Calculated properties

r2SCAN run on W2VS4 [C2/m, #12] finished: V/N = 16.6 Å3/atom
PET-MAD-S 1.6 (machine-learned potential) run on Hg7Se3Te4 [R3m] finished: ΔE_f = -0.22 eV per atom
PBEsol run on CoNiW2As4 [P-3m1] finished: bulk modulus B = 193 GPa
HISS run on WO3 [P-421m, #113] finished: V/N = 13.6 Å3/atom; vs measured: WO3 (P21/c): volume = 13.22 Å³/atom (diffraction)
PBEsol run on W2IrRu [I4/mmm] finished: C13 = 262.2 GPa, C33 = 535.2 GPa, C44 = 210.3 GPa, Voigt-Reuss-Hill Poisson ratio ν_VRH = 0.289, longitudinal wave velocity of the polycrystalline aggregate = 5.534 km s⁻¹, transverse elastic wave velocity in the polycrystal = 3.015 km s⁻¹
WC run on RbCsHCl [R3m, #160], ε_biax = +0.8% in the (0001) plane finished: calculated smallest valence-to-conduction band gap at the same k-point = 3.474 eV
r2SCAN run on AgPbInS3 [Cm] finished: lowest ω_opt(Γ) (< 0 if imaginary) = 29.62 cm^-1
MACE-MPA-0 (machine-learned potential) run on Sc2MgO [R3m, #160] (remark: without LO-TO splitting) finished: highest-frequency Γ mode without LO–TO splitting = 364 cm^-1
PET-OMat-S (machine-learned potential) run on Al2InScN4 [P-4m2, #115], ε_biax = +0.8% in the (001) plane finished: V/N = 12.9 Å3/atom
r2SCAN run on AgSrSi [I-4m2, #119] finished: resistivity ρ at 300 K = 143.8 μΩ·cm
HSE06 run on IrCuAl4 [C2/m] (remark: without LO-TO splitting) finished: highest-frequency Γ mode without LO–TO splitting = 427 cm^-1
BEEF-vdW run on CsRbLi3I5 [Cm] finished: ΔE_f = -1.54 eV per atom
MS-PBEl run on CuPdAsO [P4/nmm, #129] finished: ΔE_f = -0.28 eV per atom
PBEsol run on NaClF [I4/mmm] finished: lowest ω_opt(Γ) (< 0 if imaginary) = 65.70 cm^-1, mean electronic dielectric constant ε_∞ = 2.640, directionally averaged long-wavelength refractive index = 1.625, extraordinary minus ordinary refractive index = 0.412
LDA run on MgCa3F8 [Immm, #71] finished: calculated energy gap = 6.55 eV
r2SCAN run on chalcopyrite CuInS2 [I-42d], at 1.5 GPa finished: lowest ω_opt(Γ) (< 0 if imaginary) = 70.79 cm^-1